Computed values

When In3Al3P4As2 (Cm) is calculated with PET-OMat-S+D3(BJ) (machine-learned potential) (remark: without LO-TO splitting), the maximum zone-center phonon frequency (no LO-TO splitting) is 435 cm^-1. We ran MACE-MPA-0 (machine-learned potential) on HfVCSi (R3m) and found that its VRH shear modulus G is 58.61 GPa, its VRH-averaged elastic modulus E is 153.5 GPa, its elastic stiffness constant C11 is 245.3 GPa, its elastic stiffness constant C12 is 95.21 GPa, its elastic stiffness constant C13 is 95.10 GPa and its elastic stiffness constant C33 is 167.4 GPa. When Mg2PCl (R3m) is calculated with r²SCAN+D3(BJ), the effective mass of electrons is 0.25 mₑ. When ZrSi4C3Ge2 (R3m) (at 9 GPa) is calculated with DFT (PBEsol) (remark: doubtful: the cells may differ in a second way, such as a distortion that only some of them made, so their differences needn't come from the stated change), the volume strain εV is -6.583 %. We ran r²SCAN+rVV10 on a two-dimensional (2D) nanosheet of TiMoTe4 and found that its near-Fermi-level density of states (DOS, window half-width ≈ 0.2 eV) is 0.602 states/eV per atom. We ran r2SCAN meta-GGA on Ge13Si (R3m) (+1.5% biaxial strain in the (10-10) plane) and found that its strain energy Es is 5.145 meV atom⁻¹ and its average in-plane stress (tensile positive) is 2.401 GPa. We ran PET-MAD-S 1.6 (machine-learned potential) on B2 WMo (Pm-3m) (+1.5% biaxial strain in the (001) plane, other dimensions held) and found that its strain energy Es is 11.29 meV atom⁻¹ and its average in-plane stress (tensile positive) is 7.604 GPa. When Cd3Sn2MgS6 (P4mm) is calculated with rVV10, the calculated band gap is 0.00 eV. When K4NaCl5 (I4/m) (at 2 GPa) is calculated with DFT (PBE), the length of lattice vector a is 9.551 Å, the length of lattice vector c is 6.083 Å, the density is 2.134 g/cc, the mean nearest-neighbor separation is 2.924 Å, the minimum first-shell coordination distance d_min of Na is 2.846 Å and the longest Na bond length in the first coordination shell is 3.042 Å. When CoPtCu (P3m1) (+4.5% biaxial strain in the (0001) plane) is calculated with DFT (PBEsol), the near-Fermi-level density of states (DOS, window half-width ≈ 0.2 eV) is 1.127 states/eV per atom, the average vF is 3.012 10⁵ m/s, the spin polarization P close to the Fermi level is -64.60 % and the maximum atom-resolved spin moment is 1.843 Bohr magnetons. We ran MACE-MPA-0 (machine-learned potential) on CrMoN2 (P-3m1) and found that its volume is 9.2 Å3/atom. When MnP-type WP (Pnma) (+1% uniaxial strain along [100], other dimensions held) is calculated with DFT-LDA, the near-Fermi-level density of states (DOS, window half-width ≈ 0.2 eV) is 0.436 states/eV per atom. When NaNiRhF6 (P42nm) is calculated with PBE+U, the ΔEf is -2.30 eV/atom. We ran CHGNet 0.3.0 (machine-learned potential) on rock salt CeTe (-0.75% biaxial strain in the (001) plane) and found that its strain energy Es is 1.341 meV atom⁻¹ and its average in-plane stress (tensile positive) is -0.968 GPa. We ran DFT (PBEsol) on ZrMoN2 (C2/m) (+0.8% biaxial strain in the (001) plane) and found that its length of lattice vector a is 15.35 Å, its cell parameter along the b axis is 3.047 Å, its length of lattice vector c is 5.704 Å, its density is 8.035 g/cc, its mean nearest-neighbor separation is 2.175 Å and its minimum first-shell coordination distance d_min of Mo is 2.117 Å. When HfSnS2Se2 (P3m1) is calculated with PET-OMat-S+D3(BJ) (machine-learned potential), the ΔEf is -0.98 eV/atom. We ran HSE06 hybrid DFT on a two-dimensional (2D) nanosheet of GeBiSbTe4 (+2.4% biaxial strain in its plane) (remark: doubtful) and found that its EA is 5.30 eV. We ran EAM (force field) on FePd (P63/mmc) (remark: without LO-TO splitting) and found that its maximum zone-center phonon frequency (no LO-TO splitting) is 240 cm^-1. When W3TiSi5 (Cm) is calculated with SevenNet-l3i5 (machine-learned potential), the lowest optical phonon frequency at Γ (imaginary shown as negative) is 81.03 cm^-1. We ran DFT (PBE) on Mn2Co2N (Cmmm) (+4.5% shear strain between [010] and [100]) and found that its near-Fermi-level density of states (DOS, window half-width ≈ 0.2 eV) is 0.705 states/eV per atom, its spin polarization P close to the Fermi level is 37.01 % and its maximum atom-resolved spin moment is 2.393 Bohr magnetons. We ran DFT (PBEsol) on InSbSe3 (R3m) (at 8 GPa) and found that its volume is 21.9 Å3/atom. When V2Mo2O11 (R-3m) (-1.5% uniaxial strain along [0001], other dimensions held) is calculated with PBE+D3(BJ), the effective mass of electrons is 0.64 mₑ. When Th3Ge2 (P4/mbm) (-1.5% biaxial strain in the (001) plane) is calculated with PET-OMat-S (machine-learned potential) (remark: without LO-TO splitting), the maximum zone-center phonon frequency (no LO-TO splitting) is 180 cm^-1. We ran PET-OMat-S (machine-learned potential) on AlNi2Cu2 (R-3m) (remark: without LO-TO splitting) and found that its maximum zone-center phonon frequency (no LO-TO splitting) is 368 cm^-1. When KCoF3 (P4/mmm) is calculated with DFT (PBEsol), the volume is 13.0 Å3/atom. Experimentally, KCoF3 (Pm-3m) has a volume of 13.49 Å³/atom (diffraction). When scheelite-type CaMoO4 (-0.5% biaxial strain in the (001) plane) is calculated with HSE06@PBE, the calculated smallest direct gap is 5.264 eV. As measured, unstrained CaMoO4 (tetragonal scheelite, I41/a) has a band gap of 3.79 eV (powder, UV-vis diffuse reflectance). We ran optB88-vdW on Ti2VMoS8 (P3m1) and found that its magnetization M is 0.06 Bohr magnetons per atom. When YN (P63/mmc) (started as NiAs type) is calculated with DFT (PBE), the energy difference ΔE vs. the rock salt (B1) structure is 354.9 meV atom⁻¹. We ran PBE+D3(BJ) on WMo3S8 (Pmm2) and found that its harmonic mean of the directional hole effective masses is 0.698 mₑ. We ran DFT (PBE) on infinite-layer CaCoO2 (P4/mmm) (-2% uniaxial strain along [100]) and found that its magnetization M is 0.45 Bohr magnetons per atom. When Cu3NbSe2S2 (Cmm2) (-0.5% biaxial strain in the (001) plane) is calculated with r2SCAN meta-GGA, the length of lattice vector a is 7.724 Å, the cell parameter along the b axis is 7.969 Å, the length of lattice vector c is 5.579 Å, the density is 4.889 g/cc, the mean nearest-neighbor separation is 2.350 Å and the minimum first-shell coordination distance d_min of Se is 2.439 Å. We ran PET-MAD-S 1.6 (machine-learned potential) on GeSi11 (Cm) and found that its VRH shear modulus G is 54.70 GPa, its VRH-averaged elastic modulus E is 135.3 GPa, its ν_VRH is 0.237, its calculated Vickers hardness (empirical relation) is 8.260 GPa, its longitudinal sound speed in the polycrystalline material is 7.821 km/s and its transverse acoustic velocity vT in polycrystalline form is 4.593 km/s.